First-principles data

compound, space group, system, functional, remark, result, experiment
hexagonal MoNbN₂, P-6m2, under an applied pressure of 7.5 GPa, rev-vdW-DF2, -, DOS within ~0.2 eV of EF 0.385 states/eV per atom, -
VP2O7, P21/c, -2.4% biaxial strain in the (001) plane, RPBE, doubtful, DOS within ~0.4 eV of EF 0.309 states/eV per atom; DOS spin polarization near EF 99.89 %, -
InBiSe₂Te, -, nanosheet, DFT (PBEsol), doubtful, CBM depth below vacuum 4.86 eV, -
hexagonal BaLuPI₂, P-6m2, under an applied pressure of 6 GPa, rVV10, -, average volume per atom 36.3 Å³/atom, -
orthorhombic ordered Sn₀.₅Ge₀.₅Se₀.₅Te₀.₅, Pmm2, ε_biax = +1.5% in the (001) plane, DFT (PBE), -, average volume per atom 29.9 Å³/atom, -
cubic PdSe₂, -, initial structure: pyrite, r2SCAN+rVV10, -, relative energy E_rel (reference: Pbca structure) 0.000 meV/atom; Poisson's ratio (Hill) 0.411; longitudinal sound velocity vl (polycrystalline) 4.086 km s⁻¹; shear sound speed (polycrystalline) 1.592 km s⁻¹; elastic-constant Debye temperature TD 198.2 K, -
CsRb, P4/mmm, "+3% biaxial strain in the (100) plane, other dimensions held", PW91, -, DOS within ~0.2 eV of EF 1.000 states/eV per atom; ⟨vF⟩ 4.632 10⁵ m/s; strain energy 2.763 meV/atom; mean biaxial stress (tension positive) 0.156 GPa, -
Sr2PbTi3O9, P4/mmm, at 4 GPa, PET-OMat-S (machine-learned potential), -, average volume per atom 12.1 Å³/atom, -
orthorhombic NbBiO₄, Pnna, -, RPBE, -, calculated Eg 3.09 eV, "optical gap = 3.08 eV (at an unstated temperature, by diffuse reflectance, on a polycrystal)"
LaCrGe2, Cmcm, +2.25% shear strain between [100] and [001], DFT (PBEsol), -, average nearest-neighbor distance ⟨dNN⟩ 2.663 angstrom; min. Cr–1NN distance 2.449 angstrom; longest Cr bond length in the first coordination shell 2.479 angstrom, -
TaP, P63/mmc, -, r2SCAN+rVV10, -, calculated Eg 0.00 eV, "TaP (I41md): band gap = 0 eV (metallic, no gap)"
trigonal Zn₂Hg₃CdSe₆, P3m1, -, Stillinger-Weber (force field), -, C44 18.06 GPa; Poisson's ratio (Hill) 0.323; longitudinal sound velocity vl (polycrystalline) 3.532 km s⁻¹; shear sound speed (polycrystalline) 1.807 km s⁻¹; elastic-constant Debye temperature TD 203.1 K, -
hexagonal Pt₂Ge, P6₃/mmc, under an applied pressure of 15 GPa, DFT (PBEsol), -, average volume per atom 14.3 Å³/atom, -
hexagonal diamond Sn, P6₃/mmc, -, PET-MAD-S 1.6 (machine-learned potential), without LO-TO splitting, highest optical phonon frequency at Γ 184 cm⁻¹, "Sn (β-Sn, I41/amd): highest zone-centre phonon = 132.5 cm⁻¹ (Γ5 mode, neutron scattering)"
orthorhombic TiSiO₄, Cmmm, -, DFT (PBEsol), -, mh* (harmonic average over directions) 1.751 m_e, -
orthorhombic VTaO₄, Cmmm, -, LDA+U, not the ground state, magnetic moment 0.00 Bohr magnetons per atom, -
GdMn4P12, Im-3, -, PBE+U, -, magnetic moment 0.13 Bohr magnetons per atom, -
BAlN2, P-4m2, -, DFT (PBEsol), doubtful, mh* (harmonic average over directions) 0.714 m_e, -
trigonal HgPbS₂, P3m1, using the PbCdS₂ cell parameters, DFT (PBEsol), -, mh* (harmonic average over directions) 0.637 m_e, -
monoclinic ZrSi₅N₈, Pm, -, PET-MAD-S 1.6 (machine-learned potential), -, average volume per atom 11.5 Å³/atom, -
orthorhombic NiPtCoCu, Pmmm, ε_biax = +1.5% in the (100) plane, DFT (PBEsol), doubtful: it includes the strain energy of another functional's geometry, strain energy -3.158 meV/atom, -
rock-salt YAs, -, -, DFT (PBEsol), -, ΔEf -1.59 eV per atom, "formation enthalpy = -324 kJ/mol, or -1.68 eV/atom (298 K, thermochemical tables)"
orthorhombic SbVCl₄I₄, Pmmm, under +3% shear between [100] and [001], PBE+D3(BJ), -, average nearest-neighbor distance ⟨dNN⟩ 2.556 angstrom; min. I–1NN distance 2.741 angstrom; longest I bond length in the first coordination shell 2.976 angstrom, -
cubic Bi₃Sr₄, I-43d, -, SCAN, "doubtful: the average over energy may be far from the value at the Fermi level itself, and can even change the other way", DOS within ~0.4 eV of EF 0.516 states/eV per atom, -
tetragonal LiH₂N, -, under an applied pressure of 6 GPa, DFT (PBEsol), -, average volume per atom 6.6 Å³/atom, LiH2N (I-4) at ambient pressure: volume = 8.13 Å³/atom (diffraction)
trigonal ordered CoPdSi₀.₅Ge₀.₅, P3m1, -, DFT (PBEsol), -, DOS within ~0.2 eV of EF 0.660 states/eV per atom, -
tetragonal PtLi₂F₆, P4₂/mnm, -, DFT (PBEsol), -, average volume per atom 10.9 Å³/atom, "volume = 10.93 Å³/atom (150 K, diffraction)"
hexagonal PdFe, P6₃/mmc, under +3.6% shear between [1-100] and [0001], DFT (PBEsol), -, average nearest-neighbor distance ⟨dNN⟩ 2.603 angstrom; min. Pd–1NN distance 2.598 angstrom; longest Pd bond length in the first coordination shell 2.689 angstrom, -
monoclinic ScLuSi₂O₇, C2, "(100) biaxial strain, ε∥ = +3.6%, ε⊥ = 0", DFT (r2SCAN), -, mh* (harmonic average over directions) 3.625 m_e; strain energy 31.77 meV/atom; mean biaxial stress (tension positive) 11.14 GPa, -
hexagonal GaHg₂BC₂, P-6m2, -, DFT (PBEsol), -, crystallographic density Dx 9.192 g/cm^3; average nearest-neighbor distance ⟨dNN⟩ 2.205 angstrom; length of lattice vector a 3.070 angstrom; c-axis length 11.19 angstrom; average nearest-neighbor distance at the 12-coordinate Hg site 3.089 angstrom, -
rock-salt GaN, -, -, PET-OMAD-S (machine-learned potential), -, ΔEf -0.18 eV per atom, GaN (P63mc): formation enthalpy = -130 kJ/mol (a quantity whose measured values have been debated)
rhombohedral ordered In₀.₁₂₅Al₀.₈₇₅, R-3m, -, DFT (LDA), -, length of lattice vector a 2.895 angstrom; c-axis length 56.49 angstrom; crystallographic density Dx 3.690 g/cm^3; average nearest-neighbor distance ⟨dNN⟩ 2.809 angstrom, -